Computed values

We ran PBE on Lu1 Tl3 in Pm-3m and found that its bulk elastic modulus is 45 GPa. When Co1 Fe2 Pd5 in P4/mmm is calculated with EAM (force field), the bulk elastic modulus is 194 GPa. When F4 Na1 Y1 in R-3m is calculated with PBE, the bulk elastic modulus is 50 GPa. We ran WC on wurtzite InSb in P63mc and found that its bulk elastic modulus is 43 GPa. In experiments on InSb (zincblende, F-43m), the bulk modulus is 47 GPa. When diamond (C) is calculated with PBEsol, the bulk elastic modulus is 449 GPa. In the lab, it shows a bulk modulus of 443 GPa (diamond). When paraguanajuatite (Bi2Se3) is calculated with PBE+D3(BJ), the bulk elastic modulus is 39 GPa. Measurements on it find a bulk modulus of 53 GPa (rhombohedral tetradymite, 300 K, high-pressure powder XRD). When ordered YGa0.75Al0.25N2 in P-4 is calculated with PET-MAD-S 1.6 (machine-learned potential), the bulk elastic modulus is 143 GPa. When In2 N1 V3 in P4132 is calculated with PET-OMat-S (machine-learned potential), the bulk elastic modulus is 155 GPa.